DFT results

A-type Y₂O₃ [P3̄m1, no. 164] by DFT-PBEsol → V/N 13.3 Å³/atom [experimental value: Y2O3 (Ia-3): volume = 15.07 Å³/atom (298 K, diffraction)]
YScAl₃N₅ [Cm, no. 8] by PET-OMat-S (machine-learned potential) → enthalpy of formation -1.35 eV per atom
ordered GaP₀.₅As₀.₅ [P3m1, no. 156] by HSE06@PBE → calculated E_g^dir 1.424 eV [experimental value: GaP0.5As0.5 (alloy, F-43m): smallest direct gap = 2.04 eV (polycrystal, 1e+17 carriers per cm³, 300 K, electroreflectance)]
SrBaH4 [P4/mmm], (101) surface, 14.1 Å film by PET-OMat-S (machine-learned potential) → surface energy σ 0.26 J/m^2
Sr4H3F5 [P-43m] by DFT (r2SCAN) → volumetric mass density 3.796 g/cm^3, average nearest-neighbor distance 2.514 Å, unit-cell parameter a 5.811 Å, mean bond length at the F site for 4-fold coordination 2.515 Å, mean bond length at the H site for 4-fold coordination 2.518 Å
ordered W₀.₅Mo₀.₅O₃ [P4mm, no. 99], neutral vacant Mo site (Va_Mo), supercell of 32 atoms by DFT-PBEsol → mean radial displacement of the defect's first coordination shell (positive outward) -0.150 Å, largest host-atom relaxation distance 0.880 Å
ordered In₀.₂₅Ga₀.₇₅Sb [Amm2, no. 38] by PET-OMAD-S (machine-learned potential) → G_VRH 24.79 GPa, Young's modulus (Voigt–Reuss–Hill average) 63.29 GPa, Voigt-Reuss-Hill Poisson ratio ν_VRH 0.277, empirical Vickers hardness estimate 3.743 GPa
GaAl₂N₃ [P6₃mc, no. 186], Sn atom occupying a Ga lattice site (Sn_Ga), 1 of 8 replaced by PET-MAD-S 1.6 (machine-learned potential) → energy of substitution 1.74 eV